Calculated properties

When orthorhombic intermetallic Cu2PtNi (space group Pmmm, No. 47) is calculated with DFT-r2SCAN, the calculated bandgap energy is 0.00 eV. We ran DFT-HSE06 on tetragonal LaRh2GeP (space group I4mm, No. 107) and found that its calculated bandgap energy is 0.00 eV. We ran QSGW on delafossite silver indium oxide and found that its calculated bandgap energy is 2.62 eV. Measurements on it find a band gap of 2.05 eV (3-layer polytype, powder, diffuse reflectance). We ran GW (G0W0 from r²SCAN) on hexagonal boron nitride (shear strain of +2.4% between the [11-20] and [0001] directions) and found that its calculated bandgap energy is 6.04 eV. In experiments on unstrained BN (hexagonal, P63/mmc), the band gap is 6.4 eV (approximate). We ran DFT-HSE06 on tetragonal beryllium zinc sulfide BeZn4S5 (space group I-4m2, No. 119) (+2.4% biaxial strain in (001), no Poisson relaxation) and found that its calculated bandgap energy is 3.47 eV. When CdMgZnSSe2 (space group Cc) (-1.5% uniaxial strain along [010]) is calculated with DFT-HSE06, the calculated bandgap energy is 2.69 eV. When In7P5As2 (space group R3m) is calculated with DD-r²SCANH, the calculated bandgap energy is 0.97 eV. When orthorhombic intermetallic La2CuNi2 (space group Immm, No. 71) is calculated with DFT-HSE06, the calculated bandgap energy is 0.00 eV. We ran PBEsol+D3(BJ) on orthorhombic Cd2AlNO2 (space group Cmc21, No. 36) and found that its calculated bandgap energy is 0.89 eV. We ran evGW@r²SCAN on tetragonal indium gallium nitride InGa4N5 (space group I-4m2, No. 119) and found that its calculated bandgap energy is 2.29 eV. Measurements on InGa4N5 (alloy, P63mc) find a band gap of 2.66 eV (film, 45 nm, band-edge photoluminescence peak). We ran HISS on rhombohedral In2Al5As4Bi3 (space group R3m, No. 160) and found that its calculated bandgap energy is 0.00 eV. When tetragonal intermetallic MoCuAl (space group P4/nmm, No. 129) is calculated with HISS, the calculated bandgap energy is 0.00 eV. When orthorhombic GeSi7 (space group Cmm2, No. 35) (at the lattice parameters of SnSi7) is calculated with MVS, the calculated bandgap energy is 0.45 eV. We ran PBEsol+SOC on trigonal calcium cobalt oxide CaCo2O6 (space group P-31m, No. 162) ([11-20] axis strained uniaxially by +2.25%) and found that its calculated bandgap energy is 0.00 eV. We ran DFT-HSE06 on orthorhombic intermetallic HfGaZn (space group Imma, No. 74) (at the lattice parameters of HfGaAl) and found that its calculated bandgap energy is 0.00 eV. We ran BLYP on cubic barium indium oxide Ba3InO (space group Pm-3m, No. 221) (+3% biaxial strain in (001), no Poisson relaxation) and found that its calculated bandgap energy is 0.00 eV. When trigonal intermetallic Fe2CoIr6 (space group P-31m, No. 162) (+4.5% (0001) biaxial strain) is calculated with PBEsol+DMFT, the calculated bandgap energy is 0.00 eV. We ran revTPSS on tetragonal magnesium zinc oxide Mg2ZnO3 (space group I4/mmm, No. 139) (P = 8 GPa) and found that its calculated bandgap energy is 2.67 eV. When trigonal ReWS3Se (space group P3m1, No. 156) is calculated with r²SCAN+rVV10, the calculated bandgap energy is 0.00 eV. When Sb2S2Se (space group R-3m) (-2.25% biaxial strain in the (0001) plane) is calculated with DFT (LDA) (remark: doubtful: it relaxed to a cell whose proportions differ from the given one's by over 8%), the calculated bandgap energy is 0.02 eV. Measurements on Sb2S2Se (alloy, Pnma) find a band gap of 1.42 eV (film, optical transmission). We ran PBEsol+D3(BJ) on tetragonal CsMg4P2As (space group P4/mmm, No. 123) and found that its calculated bandgap energy is 0.99 eV. When tetragonal Mg4SeTe3 (space group I-42m, No. 121) (+0.8% (001) biaxial strain) is calculated with DFT (LDA), the calculated bandgap energy is 2.17 eV. When tetragonal zirconium niobium nitride ZrNbN2 (space group P4/mmm, No. 123) is calculated with TM, the calculated bandgap energy is 0.00 eV. When orthorhombic MgZnSSe (space group Pmm2, No. 25) is calculated with DFT-HSE06, the calculated bandgap energy is 3.18 eV.